[GGA-PBEsol] InLuSi2O7 (space group C2, No. 5): volume = 12.3 Å³/atom
[rSCAN] Heusler GaRu2V: density of states within about 0.2 eV of the Fermi level = 0.143 states/eV per atom
[rVV10] La2SrO4 (space group C2/m, No. 12): shear modulus (Hill average) = 11.60 GPa, Young's modulus (Hill average) = 32.34 GPa, Poisson's ratio (Hill average) = 0.394, longitudinal speed of sound in a polycrystal = 3.479 km/s, transverse speed of sound in a polycrystal = 1.455 km/s
[r2SCAN+D3(BJ)] epsilon-InSe, at 2 gigapascals (remark: without LO-TO splitting): highest zone-center phonon = 238 cm-1 [observed: InSe (P-6m2) at ambient pressure: highest zone-centre phonon = 226 cm⁻¹ (Raman scattering)]
[HSE] TaGeSb (space group P4/nmm): calculated band gap = 0.00 eV
[r²SCAN] SnZr2Zn (space group I4/mmm, No. 139), lattice fixed to that of MgZr2Sn: resistivity times mean free path, ρλ (in the basal plane) = 11.96 10⁻¹⁶ Ω m², resistivity times mean free path, ρλ (along c) = 18.34 10⁻¹⁶ Ω m²
[TM] YAgSe2 (space group C2/m), -0.5% biaxial strain in the (010) plane: calculated band gap = 1.82 eV
[r²SCAN] CaV2O5 (space group Pmmn): magnetic moment = 0.00 μB/atom
[PBEsol+D3(BJ)] ordered RbLiTe0.5Se0.5 (space group Imma, No. 74): volume = 26.9 Å³/atom
[DFT-LDA] ZrRu4Si3 (space group P4/mmm): volume = 13.2 Å³/atom
[GGA-PBEsol] ZnAg2MgCa (space group F222, No. 22): calculated band gap = 0.00 eV
[MACE-MPA-0 (machine-learned potential)] V2Co3 (space group I4/mmm): formation energy = -0.08 eV/atom
[rSCAN] Cs2H2FBr3 (space group Fmm2): volume = 32.2 Å³/atom
[SevenNet-l3i5 (machine-learned potential)] Zn3Rh2La (space group P6/mmm, No. 191) (remark: without LO-TO splitting): highest zone-center phonon = 226 cm-1
[HSEsol] MoNb4C2N3 (space group P-6m2, No. 187): volume = 10.5 Å³/atom
[GGA-PBEsol] AlIrMo6 (space group Pm-3, No. 200): resistivity at 300 K = 75.1 μΩ cm